Calculated properties

Compound	Symmetry	System	Functional	Remark	Result	experiment
gadolinium aluminum oxide Gd₃AlO	Pm3̄m	(100) face	r2SCAN	-	molecular H₂ adsorption energy (DFT, r2SCAN) -0.26 eV	-
CaSc2Te4	P2/m	(111) surface	r2SCAN+rVV10	-	surface energy γ 0.44 J/m2	-
CdGaAsS	R3m	-	HSE06+D3	-	ΔHf -0.57 eV/atom	-
Mn₆AgGeN₂	P4/mmm	-	r2SCAN	-	net magnetization 0.00 μ_B/atom	-
Cd₂Ge₂AsP₃(100) slab	C2	-	r2SCAN+rVV10	-	surface energy γ 0.91 J/m2	-
tungsten cobalt boride W₂Co₂₁B₆	Fm3̄m	-	r2SCAN	-	net magnetization 0.85 μ_B/atom	-
As₂P₂S₇	P2₁/c	-	HSE06	-	calculated minimum direct band gap 3.40 eV	-
cubic perovskite RbPaO₃(100) slab	-	sites: 1	the study of adsorption in the RPA (on RPBE's orbitals and r2SCAN's structures)	-	E_ads^RPA(CO) -0.33 eV	-
AgPtSbS₂	Cmc2₁	-	r2SCAN	-	net magnetization 0.00 μ_B/atom	-
barium oxide Ba₃O	R3̄	-	r2SCAN	-	crystal density 4.37 g cm⁻³; ΔE vs. competing phases 144 meV per atom; cohesive energy (E_coh) 3.49 eV/atom; DOS at the Fermi level 0.93 per eV per atom	-
cesium cadmium telluride Cs₂CdTe₂	Ibam	-	HSE06+D3	-	net magnetization 0.00 μ_B/atom	-
LaCuSn intermetallic	P6₃/mmc	(112̄4) face	r2SCAN	-	surface energy γ 1.03 J/m2	-
ZrNbO₄F(110) slab	Cc	-	r2SCAN	-	surface energy γ 0.93 J/m2	-
hafnon (HfSiO₄)	-	-	r2SCAN	-	r2SCAN high-frequency relative permittivity 3.71	HfSiO4 (phase not stated): electronic permittivity 3.8
Ti3O5	C2/m	(101) surface	r2SCAN	-	work function φ 3.25 eV	-
NaLi₇Mg₄₈Sc₈O₆₄	I4/mmm	-	r2SCAN	-	crystal density 3.62 g cm⁻³; ΔE vs. competing phases 29 meV per atom; cohesive energy (E_coh) 5.42 eV/atom	-
Al₃O₃N	R3̄m	Znᵢ center	r2SCAN	with the framework broken	interstitial zinc binding energy -8.59 eV	-
sanmartinite (ZnWO₄)	-	-	r2SCAN	-	bulk modulus K 161 GPa	bulk modulus 145 GPa (wolframite, powder, high-pressure x-ray diffraction)
In₁₂Ta(PF₆)₁₁F₆	P3̄m1	-	r2SCAN	-	average volume per atom 15.2 Å^3/atom	-
Ba₂SiTe₄	P2₁/m	-	r2SCAN+rVV10	-	ΔHf -1.28 eV/atom	-
HfMo₂ intermetallic	P6₃/mmc	(101̄0) face	r2SCAN	on the Hf2Mo3 side of (10−10), next to Hf	activation barrier Ea for H₂O(ads) dissociation calculated with the r2SCAN functional 0.19 eV; ETS for H₂O dissociation in r2SCAN -0.831 eV	-
iron rhodium antimonide FeRhSb₄	P1̄	-	r2SCAN	-	maximum atomic magnetic moment μ_max 1.90 Bohr magnetons; μ_0M_s 0.00 T; magnitude of the spin polarization at the Fermi level 0.00 %; energetic preference for ferromagnetism over the lowest-lying alternative ordering -9 meV per magnetic atom	-
PdGa₃(NO₂)₄(NO₃)₁₆(111̄) slab	C2	-	r2SCAN+rVV10	perhaps lowered by a distortion	surface energy γ 0.25 J/m2	-
magnesium niobium vanadium oxide Mg₃₂Nb₁₅VO₇₂	P3	-	r2SCAN	-	average volume per atom 10.7 Å^3/atom	-